1. In$_5$Sr (Cmmm, no. 65): WC (remark: doubtful: it includes the strain energy of another functional's geometry) formation energy -0.26 eV atom⁻¹
2. Bi$_5$Ba$_8$Te (I-4, no. 82), point defect $\mathrm{Mn_{Bi}}$ (site 2 of 2), 1 out of 10: r2SCAN+rVV10 (remark: doubtful: it includes the strain energy of another functional's geometry) substitution energy 3.33 eV
3. Ga$_3$CuLa (Fmm2, no. 42): SG4 atomic volume 18.6 Å³/atom [measured: Ga3CuLa (I4mm): volume = 19.17 Å³/atom (293 K, diffraction)]
4. LaY3Po4 (Pm-3m), Se substituting for Po (next to 2 La and 4 Y), 1 in 16: PBEsol density of states within about 0.4 eV of the Fermi energy 0.673 states/eV per atom
5. gallium sesquiselenide (I4$_1$md, no. 109): PBEsol theoretical maximum gap around the Fermi energy 1.730 eV, theoretical energy gap between occupied and unoccupied states 1.730 eV [measured: Ga2Se3 (phase not stated): band gap = 1.98 eV]
6. Sn$_2$HfSe$_6$ (R-3, no. 148), isolated sheet, 2-layer: r2SCAN+D3(BJ) theoretical band-gap energy 0.69 eV
7. Ti6Ni7 (R-3m), (10-11) surface, 12.1 Å film: r2SCAN density of states within about 0.2 eV of the Fermi energy 1.198 states/eV per atom
8. Rh$_2$Ca$_2$Sb (C2/c, no. 15): r2SCAN+SOC density of states within about 0.2 eV of the Fermi energy 0.301 states/eV per atom
9. Pd$_6$Ca$_2$As$_3$ (P31m, no. 157), point defect $\mathrm{As_{Pd}}^{×}$ (10-fold site), 33-atom supercell: r2SCAN density of states within about 0.4 eV of the Fermi energy 0.340 states/eV per atom
10. Ni$_3$RuSi$_8$ (Fmmm, no. 69), point defect $\mathrm{As_{Si}}$, 1 out of 16: PBEsol substitution energy 0.84 eV
11. Cu$_2$PdPt$_8$ (C2/m, no. 12), (001) surface plane, slab thickness = 11.8 Å: r2SCAN electron work function 5.19 eV
12. HgAg$_2$GeS$_3$Te (Cm, no. 8), (010) surface plane, slab thickness = 12.0 Å: WC CBM depth below vacuum 4.70 eV